Computed values

At the HSE06@PBE level, cristobalite-type BAsO4 (I-4, #82) (+2% biaxial strain in the (110) plane) shows a theoretical band gap of 6.44 eV.
According to PBE, HfZr3O8 (Amm2) (-1.5% biaxial strain in the (001) plane) has a theoretical band gap of 4.24 eV.
At the HSE06@PBE level, LaYO3 (P3m1) (+2.4% uniaxial strain along [1-100], other dimensions held) shows a theoretical band gap of 5.84 eV.
According to HSE06@PBE, Ge4STe3 (Pm, #6) (+2.25% biaxial strain in the (001) plane) has a theoretical band gap of 0.73 eV.
According to LDA, ZrSSe (P3m1, #156) has a theoretical band gap of 0.50 eV. Measurements on ZrSSe (P-3m1) find a band gap of 1.46 eV (single crystal, n-type, approximate).
At the PBE0@PBE level, WS2 (P63/mmc, #194) (+1% biaxial strain in the (0001) plane) shows a theoretical band gap of 1.99 eV. In experiments on unstrained WS2 (2H, P63/mmc), the band gap is 1.35 eV (bulk).
At the r2SCAN level, MgZn2O3 (Cmc21, #36) (Cmc21 order with 33% unlike pairs) shows a theoretical band gap of 1.82 eV. In experiments on MgZn2O3 (alloy, P63mc), the band gap is 3.99 eV (film, optical transmission).
According to HSE06@PBE, MgZnSe2 (R3m, #160) (-0.75% biaxial strain in the (0001) plane) has a theoretical band gap of 2.80 eV.
According to HSE06, InAlN2 (Pmn21, #31) has a theoretical band gap of 2.15 eV. As measured, Al0.5In0.5N (alloy, wurtzite, P63mc) has an optical gap of 2.56 eV (film, sputtered on sapphire, degenerate n-type 10^20-10^21 cm-3, Burstein-Moss shifted).
At the HSEsol level, a two-dimensional structure of NdLaBr4 shows a theoretical band gap of 0.00 eV.
At the PBE level, Sn2SeTe (R-3m) (+1.5% uniaxial strain along [1-100]) shows a theoretical band gap of 0.00 eV.
At the rSCAN level, Ca (Fm-3m, #225) (at 8 GPa) shows a theoretical band gap of 0.00 eV. Experimentally, Ca (fcc, Fm-3m) at ambient pressure has a band gap of 0 eV (a metal, no gap).
At the PBE level, AlGa3Sb4 (P-43m, #215) (+2.4% uniaxial strain along [111], other dimensions held) shows a theoretical band gap of 0.00 eV.
At the PBE level, Fe2Ni5 (C2/m, #12) (+4.5% biaxial strain in the (001) plane, other dimensions held) shows a theoretical band gap of 0.00 eV.
At the r2SCAN level, Ag (at 12 GPa) shows a theoretical band gap of 0.00 eV. In the lab, Ag (Fm-3m) at ambient pressure shows a band gap of 0 eV (a metal, no gap).
According to WC, YB6 (Pm-3m, #221) has a theoretical band gap of 0.00 eV.
At the HSE06@PBE level, TaIrS4 (Pmn21) (-0.8% biaxial strain in the (001) plane) (remark: doubtful: the step to a band edge, which was taken from another method's bands, may not hold here) shows a theoretical band gap of 0.99 eV.
According to r2SCAN, CaZrO2I2 (P4mm) (at 1 GPa) has a theoretical band gap of 1.47 eV.
According to PBE, TiGeSi (F222, #22) (+3% uniaxial strain along [100]) has a theoretical band gap of 0.00 eV.
According to PBE, GaInN2 (Cm) has a theoretical band gap of 0.23 eV. Experimentally, In0.5Ga0.5N (alloy, wurtzite, P63mc) has a band gap of 1.75 eV (film, 295 K, optical absorption).
According to WC, rock salt AlN has a theoretical band gap of 4.45 eV. Experimentally, AlN (wurtzite, P63mc) has a band gap of 6.2 eV (298 K).
According to LDA, Ge3Br2I4 (P-3m1, #164) has a theoretical band gap of 0.99 eV.
At the PBE0@PBE level, B2Nb2SO7 (Cm) (-1% biaxial strain in the (010) plane) shows a theoretical band gap of 3.17 eV.
At the PBE0 level, TiZrS4 (P-3m1, #164) shows a theoretical band gap of 1.68 eV.